{"formula": "Co₂MnGe", "sg": "Fm3̄m", "xc": "r²SCAN", "calculated electronic band gap [eV]": 0.00, "experiment": "band gap 0 eV (L21 Heusler, metallic, no gap)"}
{"formula": "Mn2Pd", "sg": "I4/mmm", "xc": "r²SCAN", "maximum local magnetic moment [μB]": 3.97, "volume magnetization μ0M [T]": 0.00, "absolute spin polarisation at the Fermi level [%]": 0.0, "min(E_non-FM) − EFM [meV per magnetic atom]": -269}
{"formula": "NaFeO₂", "sg": "I4̄2d", "case": "element: Na, temperature: 800, vacancies: 2", "xc": "PET-OMat, by classical dynamics", "base-10 logarithm of the sodium tracer diffusivity D* (or its upper bound) at 800 K and 2% vacancies on the Na sublattice, by MD using a universal MLIP [cm²/s]": -6.03, "log₁₀ Na-ion conductivity (or upper bound) at 800 K with 2% Na vacancies from MD with a universal interatomic potential [S/cm]": -1.16, "Na diffusion activation energy Ea (2% of Na sites vacant, MD with a universal MLIP) [eV]": 0.24}
{"formula": "BaCaY₂O₅", "sg": "Cmcm", "xc": "GGA-PBE", "cell volume per atom [A^3/atom]": 15.7}
{"formula": "Cs₄BeAs₂", "sg": "R3̄m", "xc": "GGA-PBE", "calculated direct gap Eg^dir [eV]": 1.09}
{"formula": "PbZrO3", "sg": "Pnma", "xc": "r²SCAN", "crystallographic density Dx [g/cm^3]": 7.59, "energy relative to the most stable decomposition products [meV/atom]": 112, "crystal binding energy relative to isolated atoms [eV atom⁻¹]": 6.04, "experiment": "PbZrO3 (Pbam): density 8.3 g/cm³"}
{"formula": "LiInO₂", "sg": "R3̄m", "xc": "r²SCAN", "magnetic moment [μ_B/atom]": 0.00}
{"formula": "KLaFeO₄", "sg": "P4/nmm", "xc": "r2SCAN+U", "magnetic moment [μ_B/atom]": 0.00}
{"formula": "Sr2CoO3F", "sg": "Cmmm", "xc": "r²SCAN", "cell volume per atom [A^3/atom]": 13.4}
{"formula": "Ba2SrMoO6", "sg": "R3", "xc": "r²SCAN", "magnetic moment [μ_B/atom]": 0.00}
{"formula": "NASICON-type Na₃Fe₂(PO₄)₃", "sg": "C2/c", "xc": "r2SCAN+U", "crystallographic density Dx [g/cm^3]": 3.25, "energy relative to the most stable decomposition products [meV/atom]": 0}
{"formula": "KLu(CO₃)₂", "sg": "C2/c", "xc": "r2SCAN+rVV10", "incompressibility [GPa]": 71}
{"formula": "NaSrFeH₆", "sg": "F4̄3m", "xc": "r²SCAN", "maximum local magnetic moment [μB]": 0.83, "volume magnetization μ0M [T]": 0.00, "min(E_non-FM) − EFM [meV per magnetic atom]": -1}
{"formula": "NiFeV2O8", "sg": "P1", "xc": "r2SCAN+U", "maximum local magnetic moment [μB]": 3.94, "volume magnetization μ0M [T]": 0.00, "min(E_non-FM) − EFM [meV per magnetic atom]": -5.6}
{"formula": "Cr2O3", "sg": "R-3c", "case": "double counting: following, kelvin: 600", "xc": "PBEsol+DMFT at 600 K", "relative DMFT spectral weight of the magnetic ions at the poorer gap edge (taken as 0 for no gap or a gap set by a wide band) [%]": 82, "site-averaged persistent magnetic moment μ_Cr in DMFT [μB]": 2.9}
{"formula": "Li2TaF7", "sg": "R3m", "xc": "r²SCAN", "crystallographic density Dx [g/cm^3]": 3.38, "crystal binding energy relative to isolated atoms [eV atom⁻¹]": 5.08}
{"formula": "KSn₂Cl₅", "sg": "I4/mcm", "xc": "HSE06+D3", "calculated electronic band gap [eV]": 3.71}
{"formula": "Pb₂Tm₂Te₃S₂", "sg": "R3̄m", "xc": "r²SCAN", "remark": "4f moments left out", "magnetic moment [μ_B/atom]": 0.00}
{"formula": "RbNaTe", "sg": "P4/nmm", "xc": "r2SCAN+rVV10", "cell volume per atom [A^3/atom]": 36.6}
{"formula": "Ba₃CdHf₄O₁₂", "sg": "I4/mmm", "xc": "HSE", "calculated electronic band gap [eV]": 4.62}
{"formula": "Lu₂CoIrO₆", "sg": "P2₁/c", "xc": "r2SCAN+U", "calculated electronic band gap [eV]": 0.06}
{"formula": "Li₅V₂Mo₃O₁₀", "sg": "P1", "xc": "r2SCAN+U+rVV10", "E_form [eV atom⁻¹]": -2.17}
{"formula": "K₂CaCoF₆", "sg": "P4/mmm", "xc": "r2SCAN+U", "frozen-geometry energy gain of ferromagnetic over antiparallel order [meV per magnetic atom]": -12.7, "shift in FM stabilisation energy relative to antiparallel order for each 1% of volume expansion [meV per magnetic atom]": 0.51, "ratio of magnetic moment magnitudes, parallel to antiparallel spin order": 1.00, "excess volume ΔV/V of the FM configuration over the antiparallel configuration [%]": 0.08, "absolute change in E_AFM − EFM at ΔV/V = +1% [meV per magnetic atom]": 0.51, "absolute volumetric strain at which the two magnetic states would have equal energy [%]": 24.7}
{"formula": "rock-salt CdS", "xc": "r2SCAN+rVV10", "elastic shear modulus [GPa]": 40, "elastic modulus [GPa]": 105, "experiment": "CdS (P63mc): Young's modulus 41 GPa (polycrystal, 298 K); CdS (hexagonal, P63mc): shear modulus 15 GPa (293 K, polycrystal average from single-crystal data)"}
{"formula": "CuFeCr₄Se₈", "sg": "F4̄3m", "xc": "r²SCAN", "maximum local magnetic moment [μB]": 3.52, "volume magnetization μ0M [T]": 0.29, "min(E_non-FM) − EFM [meV per magnetic atom]": -79}
{"formula": "hexagonal Gd(OH)₃", "xc": "r²SCAN", "cell volume per atom [A^3/atom]": 9.0, "experiment": "volume 9.00 Å³/atom (diffraction)"}
{"formula": "PbCuO2", "sg": "Imma", "xc": "r2SCAN+rVV10", "magnetic moment [μ_B/atom]": 0.00}
{"formula": "Rb₂MgF₆", "sg": "P2/m", "xc": "PBE0", "cell volume per atom [A^3/atom]": 18.6}
{"formula": "Y₂CBr₂", "sg": "P3m1", "xc": "r2SCAN+rVV10", "E_form [eV atom⁻¹]": -1.54}
{"formula": "LuCoH₄", "sg": "Cmcm", "xc": "r²SCAN", "cell volume per atom [A^3/atom]": 8.1}
{"formula": "RaLa₂U₂O₁₀", "sg": "R3̄m", "xc": "r²SCAN", "E_form [eV atom⁻¹]": -3.51}
{"formula": "Cs₂FeScO₄", "sg": "C2", "xc": "r2SCAN+U", "E_form [eV atom⁻¹]": -2.38}